Computed values

With vdW-DF, we obtain for RhAl7 in P4/mmm, tetragonal a volume of 16 Å³/atom.
With GGA-PBEsol, we obtain for ScInSSe in R3m a volume of 23 Å³/atom.
Calculations on Ta3Zn in Pm-3n, cubic with PET-OMat-S (machine-learned potential) yield a volume of 17 Å³/atom.
Calculations on Ir2MnGa in P4/mmm with r2SCAN meta-GGA yield a volume of 14 Å³/atom.
Calculations on CdZnSnSe4 in I-4, tetragonal with PET-MAD-S 1.6 (machine-learned potential) yield a volume of 27 Å³/atom.
Calculations on ordered Zn0.25Hg0.75Se in I-42m, tetragonal with r2SCAN meta-GGA yield a volume of 28 Å³/atom.
Calculations on In4Sb3P in Cm with GGA-PBEsol yield a volume of 32 Å³/atom.
Calculations on GeSi5 in I-4m2, tetragonal (P = 2 GPa) with vdW-DF3-opt2 yield a volume of 20 Å³/atom.
Calculations on In4Ga2P5As in P3m1, trigonal with r2SCAN meta-GGA yield a volume of 24 Å³/atom.
Calculations on Hf3Pd in P4/mmm, tetragonal with HSE12 yield a volume of 20 Å³/atom.
Calculations on Ir3Ga in Cmmm, orthorhombic with r2SCAN meta-GGA yield a volume of 14 Å³/atom.
Calculations on α-GeTe in R3m, rhombohedral (uniaxial strain ε = +0.5% along [1-100]) with GGA-PBEsol yield a volume of 26 Å³/atom. In the lab, unstrained GeTe (Fm-3m) shows a volume of 27.16 Å³/atom (diffraction).
Calculations on Au3TaSSe3 in R3m, rhombohedral with r²SCAN+D3(BJ)-ATM yield a volume of 27 Å³/atom.
Calculations on Sc6Ni2RuIr3 in C2/m, monoclinic with HSE06 hybrid DFT yield a volume of 16 Å³/atom.
With r2SCAN meta-GGA, we obtain for V2TiSiC4 in P3m1, trigonal a volume of 12 Å³/atom.
Calculations on Al4NAs2P in P3m1 with GFN1-xTB (tight binding) yield a volume of 19 Å³/atom.